First-principles data

compound & symmetry & system & functional & remark & atomic volume [A^3/atom] & measured \\
\hline
Eu3STe2 & P-3m1, #164 & - & SevenNet-l3i5 (machine-learned potential) & - & 32.2 & - \\
GaAl6As7 & I-4m2, #119 & - & PET-OMat-S+D3(BJ) (machine-learned potential) & - & 22.8 & - \\
Ca2CrO4 & I4/mmm, #139 & -1.5% equibiaxial strain in (001) & DFT (PBE) & - & 11.7 & - \\
BaS2 & I4/mmm, #139 & - & MACE-MPA-0+D3(BJ) (machine-learned potential) & doubtful: it relaxed to a cell whose proportions differ from the given one's by over 8% & 28.3 & BaS2 (C2/c): volume 29.04 Å³/atom (diffraction) \\
MgAgZn2 & Fm-3m, #225 & - & DFT (PBEsol) & - & 15.8 & - \\
Ti2Te3 & P-31c, #163 & -1.6% axial strain in the [0001] direction & r2SCAN meta-GGA & - & 25.2 & - \\
BaHfN2 & R3m, #160 & +1.2% equibiaxial strain in (0001) & DFT-LDA & - & 19.1 & - \\
Sn3SiO8 & R-3 & -1.5% biaxial strain in the (10-10) plane & PET-OMat-S (machine-learned potential) & - & 10.2 & - \\